| Formula | Space group | System | experiment | Method | Remark | Calculated Eg [eV] |
|---|---|---|---|---|---|---|
| SrMgS2O8 | R-3 | -1.5% biaxial strain in the (0001) plane | - | hybrid DFT (HSE06) | - | 8.2 |
| N9 Sb1 | R-3 | - | - | HSE06+D3(BJ) | - | 3.8 |
| Pd2Si | I4/mmm | - | Pd2Si (P-62m): band gap = 0 eV (a metal, no gap) | hybrid DFT (HSE06) | - | 0.0 |
| BaSiN2 | Cmce | - | band gap = 4.1 eV (powder, diffuse reflectance) | hybrid DFT (HSE06) | - | 4.1 |
| As3 B1 Ga1 In1 | Imm2 | - | - | DFT (PBEsol) | - | 0.0 |
| As1 Br5 Cs2 | I4mm | - | - | M06-SX | - | 3.7 |
| Mo1 N3 Ti1 Zr1 | Imm2 | - | - | hybrid DFT (HSE06) | - | 0.0 |
| Al1 Ga1 Se3 | Cc | - | - | DFT (r2SCAN) | - | 2.4 |
| Zn5STe4 | Imm2 | - | - | hybrid DFT (HSE06) | - | 1.9 |
| C3 Ca3 Se1 | P-6m2 | uniaxially strained by -1.5% along [0001] | - | B3LYP | - | 2.5 |
| CH4 | I-43m | at 0.5 GPa | - | PBEsol+D3(BJ) | - | 7.8 |
| Be1 Se3 Zn2 | Imm2 | - | - | DFT (r2SCAN) | - | 2.6 |
| MnO | Cmc21 | - | MnO (manganosite, Fm-3m): band gap = 3.6 eV | B3PW91 | doubtful | 2.3 |
| HgHfCl6 | R-3 | +4.5% uniaxial strain along [0001], other dimensions held | - | r2SCAN+D3(BJ)-ATM | - | 2.5 |
| Ag1 Ir1 S2 | R-3m | - | - | rSCAN | - | 1.1 |
| Al3 As1 Ga1 N3 | Pm | uniaxially strained by +0.8% along [100] | - | r2SCAN+D4 | - | 0.0 |